Computed values

At the MACE-MPA-0 (machine-learned potential) level, hexagonal S4VW in #187 (remark: doubtful: it includes the strain energy of another functional's geometry) shows a formation enthalpy of -0.8 eV/atom.
At the DFT (PBEsol) level, LaCuOSe in P4/nmm shows a formation enthalpy of -2.1 eV/atom.
At the MACE-MPA-0 (machine-learned potential) level, FeCoPt2 in I-4m2 shows a formation enthalpy of -0.1 eV/atom.
At the PET-OMat-S (machine-learned potential) level, tetragonal As2SnZn in #115 shows a formation enthalpy of -0.2 eV/atom. As measured, As2SnZn (I-42d) has a formation enthalpy of -58.6 kJ/mol, or -0.152 eV/atom.
According to r2SCAN meta-GGA, CsRbYTlCl6 in F-43m (remark: doubtful: it includes the strain energy of another functional's geometry) has a formation enthalpy of -2.2 eV/atom.
According to DFT (PBE), a sheet of TiMoS4 has a formation enthalpy of -1.0 eV/atom.
According to RPBE, tetragonal Ge2O8TiZr in #111 (remark: doubtful: it includes the strain energy of another functional's geometry) has a formation enthalpy of -2.0 eV/atom.
At the DFT (PBE) level, AgCu2Sn in F-43m shows a formation enthalpy of 0.1 eV/atom.
According to DFT (PBE), Ti3MoRuCo in P4mm has a formation enthalpy of -0.4 eV/atom.
According to DFT (PBE), hexagonal N2NbZr in #187 has a formation enthalpy of -1.4 eV/atom.
At the DFT-LDA level, tetragonal Ba2O6TaY in #123 (remark: doubtful: it includes the strain energy of another functional's geometry) shows a formation enthalpy of -3.5 eV/atom.
At the r2SCAN+rVV10 level, trigonal Hf2SeTe3 in #156 shows a formation enthalpy of -1.0 eV/atom.
According to r2SCAN meta-GGA, NbSi4C3Ge2 in P3m1 (remark: doubtful: it includes the strain energy of another functional's geometry) has a formation enthalpy of 0.1 eV/atom.
At the r2SCAN meta-GGA level, orthorhombic Hf3O8Sn in #21 shows a formation enthalpy of -3.4 eV/atom.
At the DFT (PBEsol) level, CuAlTe2 in R-3m shows a formation enthalpy of -0.2 eV/atom.
At the DFT (PBEsol) level, Ge2TiSnO6 in R3m shows a formation enthalpy of -1.9 eV/atom.
At the DFT (PBE) level, YNi4B in P6/mmm shows a formation enthalpy of -0.5 eV/atom.
At the r2SCAN meta-GGA level, cubic Li4OS in #215 shows a formation enthalpy of -1.5 eV/atom.
According to PBE+rVV10L, In3GaTe2Se2 in P3m1 (remark: doubtful: it includes the strain energy of another functional's geometry) has a formation enthalpy of -0.4 eV/atom.
According to DFT (PBEsol), ZrNbGe2 in Immm (remark: doubtful: it includes the strain energy of another functional's geometry) has a formation enthalpy of -0.5 eV/atom.
At the DFT (PBEsol) level, orthorhombic Hg2MgO4Zn in #47 (remark: doubtful: it includes the strain energy of another functional's geometry) shows a formation enthalpy of -0.9 eV/atom.
At the DFT (PBEsol) level, rhombohedral Co3GeRuSi3 in #146 (remark: doubtful: it includes the strain energy of another functional's geometry) shows a formation enthalpy of -0.6 eV/atom.
According to DFT (PBEsol), B31 GeRh has a formation enthalpy of -0.6 eV/atom. Experiment gives it a formation enthalpy of -113.8 kJ/mol (direct synthesis calorimetry).
At the DFT (PBE) level, trigonal SeTeW in #164 (remark: doubtful: it includes the strain energy of another functional's geometry) shows a formation enthalpy of -0.2 eV/atom.